DFT-r2SCAN predicts that Al4AsN3 (space group Cm) has a V/N of 13.0 Å³ per atom.
DFT-r2SCAN gives Ta2Nb2AsP3 (space group C2) (+2% strain applied along the [100] axis) a V/N of 16.4 Å³ per atom.
DFT-PBE predicts that In2SeS (space group Pmn2_1) has a V/N of 27.4 Å³ per atom.
PET-OMat-S (machine-learned potential) gives pyrophanite (MnTiO3) ((0001) biaxial strain, ε = -4.5%) a V/N of 10.7 Å³ per atom. When unstrained MnTiO3 (R-3) is measured, the volume is 10.89 Å³/atom (diffraction).
DFT (LDA) predicts that Ga3PAs2 (space group P3m1) has a V/N of 21.6 Å³ per atom.
PBE+D3(BJ) predicts that Mo3SnS4Se4 (space group Pmm2) ((010) biaxial strain, ε = -0.75%) has a V/N of 19.7 Å³ per atom.
DFT-PBE predicts that TiNi4As2 (space group P4_2/mnm) has a V/N of 13.1 Å³ per atom.
PET-OMAD-S (machine-learned potential) gives AuBiS2 (space group P3m1) (at 6 gigapascals) a V/N of 23.2 Å³ per atom.
DFT-PBEsol predicts that HfV3O8 (space group P2/m) has a V/N of 10.4 Å³ per atom.
PET-OMAD-S (machine-learned potential) gives Cs4PbCl6 (space group R-3c) ((11-20) biaxial strain, ε = -2.4%) a V/N of 35.8 Å³ per atom.
DFT-PBE gives HoVB4 (space group Pbam) a V/N of 9.9 Å³ per atom.
PBE+D3(BJ) predicts that AsSb3STe2Se3 (space group Cm) has a V/N of 27.1 Å³ per atom.